Simulation summary

Cd2Be2S3Se (R3m), uniaxial ε_[1-100] = -1.5%, ε⊥ = 0 / PBEsol / calculated smallest direct gap 1.534 eV
KAlSi (P-6m2), fixed KGaSi cell / PBEsol / calculated smallest direct gap 0.748 eV
HfO2 (C2/m) / HSE06 / calculated smallest direct gap 6.904 eV [observed: HfO2 (phase not stated): smallest direct gap = 5.9 eV]
B4P2NSb (P-4m2) / HSE06 (remark: doubtful) / calculated smallest direct gap 0.309 eV
Cs2Ga2BrCl5 (P1), +2% isotropic strain within the (001) plane / HSE12s / calculated smallest direct gap 4.845 eV
pyroxene-type BiGaO3, [001] axis strained uniaxially by -1.2% / HSE06 / calculated smallest direct gap 3.215 eV
Ti3S5Se (P3m1) / HISS / calculated smallest direct gap 1.785 eV
In2AlGaSbAs3 (Cm) / rSCAN / calculated smallest direct gap 0.504 eV
Fr2TlInBr6 (Fm-3m) / RS-DDH / calculated smallest direct gap 4.022 eV
LuScV2O8 (I-4) / PBEsol+SOC / calculated smallest direct gap 2.431 eV
Cd3ZnSe3Te (Pm) / EV93 / calculated smallest direct gap 1.273 eV
delafossite CuGaO2 (R-3m), at 2.5 GPa / HSE06 / calculated smallest direct gap 3.912 eV [observed: CuGaO2 (Pna21): optical gap = 1.47 eV (at an unstated temperature, by diffuse reflectance, on a powder)]